First-principles data

Calculations on K3CuF6 (space group No. 14) with r2SCAN yield a calculated electronic band gap of 2.3 eV.

Calculations on BaAuSeF (space group No. 67) with DD-r2SCANH with spin-orbit coupling yield a calculated electronic band gap of 2.8 eV.

In the lab, PbWO4 (I41/a) shows an optical gap of 4.3 eV (exciton peak from polarized reflectivity). Calculations on PbWO4 (space group I41/amd) with r2SCAN+rVV10 yield a calculated electronic band gap of 3.9 eV.

With HSE06, we obtain for BaMg2P2 (space group Pnma) a calculated electronic band gap of 1.9 eV.